Cs2LiLuCl6 (Fm-3m, no. 225) by PBEsol, at the ground state's structure => estimated E_C − E_5d(Ce³⁺) 1.60 eV
LiCoSbO4 (Imma, no. 74) by a learned potential => MLIP-relaxed energy of the most stable alternative polymorph from a structure search relative to the MLIP-relaxed crystal -49 meV atom⁻¹
NaNiO2 (Cmcm, no. 63) by r²SCAN+U => enthalpy of formation -1.34 eV atom⁻¹
LaAcCl6 (P-6) by DD-r²SCANH with spin-orbit coupling => computed band-gap energy 7.35 eV
MnB2O4 (I-4, no. 82) by HSE => computed band-gap energy 5.86 eV
BaZn2As2 (P4/mmm, no. 123) by r²SCAN+rVV10 => volume per atom 23.6 Å3/atom [expt.: BaZn2As2 (Pnma): volume = 23.19 Å³/atom (diffraction)]
K2CuTaSe4 (Fddd) by r²SCANh => enthalpy of formation -1.14 eV atom⁻¹
YCo2 (P6/mmm) by r²SCAN => crystal density 6.51 g/cc, cohesive energy (E_coh) 4.64 eV atom⁻¹, electronic DOS g(E_F) 0.264 per eV per atom
SmRu5 (P6/mmm, no. 191) by GGA-PBE => enthalpy of formation 0.17 eV atom⁻¹
Rb2NaMnCl6 (I4/mmm, no. 139) by r²SCAN+U+rVV10 => highest magnetic moment on any atom 3.76 Bohr magnetons, J_s 0.18 T, lowest energy among non-FM spin configurations, referenced to FM 6 meV per magnetic atom
LaCoNi4H6 (P3m1, no. 156) by r²SCAN => magnetic moment per atom 0.00 μ_B/atom
ordered Zr0.5Ti0.5O2 (P2/c, no. 13) by r²SCAN => E_compound − E_competing phases 5 meV atom⁻¹